First-principles data

With PET-OMat-S (machine-learned potential), we obtain for Ti3Co3Ge2Si (P-6) a c44 of 102.3 GPa.
Calculations on ordered Ge0.3Si0.7 (R3m) with PET-OMAD-S (machine-learned potential) yield a c44 of 41.80 GPa.
With r²SCAN, we obtain for titanium nitride a c44 of 179.6 GPa, a νH of 0.222, a polycrystalline P-wave velocity of 10.23 km s⁻¹, a polycrystalline shear wave velocity of 6.116 km s⁻¹ and a θD from elastic constants of 952.2 K. As measured, it has a C44 of 170 GPa (cubic), a Poisson's ratio of 0.19 (polycrystal, 298 K), a longitudinal speed of sound of 9.4 km/s (Brillouin scattering), a transverse speed of sound of 5.72 km/s (Brillouin scattering) and a Debye temperature of 636 K (B1, calorimetric, computed per mole of metal atoms, not per mole of all atoms, low-temperature specific heat).
Calculations on fcc titanium with LAK yield a c44 of 73.41 GPa, a νH of 0.323, a polycrystalline P-wave velocity of 6.158 km s⁻¹, a polycrystalline shear wave velocity of 3.146 km s⁻¹ and a θD from elastic constants of 398.9 K. Measurements on Ti (P63/mmc) find a Poisson's ratio of 0.34 (>99% purity), a longitudinal speed of sound of 6070 m/s (298 K), a transverse speed of sound of 3.12 km/s (commercially pure) and a Debye temperature of 420 K (low-temperature value).
With PET-OMat-S+D3(BJ) (machine-learned potential), we obtain for K2PdC2 (P-3m1) a c44 of 6.04 GPa and a νH of 0.318.
Calculations on 1T-tin diselenide (P-3m1) with SevenNet-l3i5+D3(BJ) (machine-learned potential) yield a c44 of 10.18 GPa and a νH of 0.283.
Calculations on InGaAs2 (P3m1) with PET-OMat-S (machine-learned potential) yield a c44 of 24.72 GPa, a νH of 0.257, an empirically estimated Vickers hardness of 4.338 GPa, a polycrystalline P-wave velocity of 4.113 km s⁻¹, a polycrystalline shear wave velocity of 2.354 km s⁻¹ and a θD from elastic constants of 260.3 K.
Calculations on tetrataenite (NiFe) with EAM (force field) yield a c44 of 101.8 GPa, a νH of 0.331, a polycrystalline P-wave velocity of 4.993 km s⁻¹, a polycrystalline shear wave velocity of 2.510 km s⁻¹ and a θD from elastic constants of 373.1 K. In experiments on NiFe (alloy, Fm-3m), the Debye temperature is 419 K (from elastic constants, from low-temperature single-crystal elastic constants).
Calculations on rock-salt AlAs (Fm-3m) with GGA-PBE yield a c44 of 20.53 GPa.
With PET-OMAD-S+D3(BJ) (machine-learned potential), we obtain for Ga3P2Sb (P3m1) a c44 of 31.94 GPa, a νH of 0.283, an empirically estimated Vickers hardness of 5.404 GPa, a polycrystalline P-wave velocity of 4.890 km s⁻¹, a polycrystalline shear wave velocity of 2.688 km s⁻¹ and a θD from elastic constants of 318.6 K.
With PET-OMat-S (machine-learned potential), we obtain for La2FeCoSi2 (P-4m2) a c44 of 32.87 GPa.
With CHGNet 0.3.0 (machine-learned potential), we obtain for PbFe2TiO6 (R3) a c44 of 28.72 GPa, a νH of 0.370, a polycrystalline P-wave velocity of 5.384 km s⁻¹, a polycrystalline shear wave velocity of 2.444 km s⁻¹ and a θD from elastic constants of 358.5 K.
Calculations on ordered In0.5Ga0.5S (R3m) with SevenNet-0+D3(BJ) (machine-learned potential) yield a c44 of 9.13 GPa.
With MACE-MPA-0 (machine-learned potential), we obtain for ordered Hg0.5Zn0.5Se0.5Te0.5 (R3m) a c44 of 14.73 GPa, a νH of 0.323, a polycrystalline P-wave velocity of 3.120 km s⁻¹, a polycrystalline shear wave velocity of 1.595 km s⁻¹ and a θD from elastic constants of 170.7 K.
Calculations on CdZnAsBr (R3m) with PET-MAD-S 1.6+D3(BJ) (machine-learned potential) yield a c44 of 5.49 GPa and a νH of 0.419.
With PET-OMat-S (machine-learned potential), we obtain for TaCoAl2 (I4/mmm) (remark: not the ground state) a c44 of 51.52 GPa and a νH of 0.381.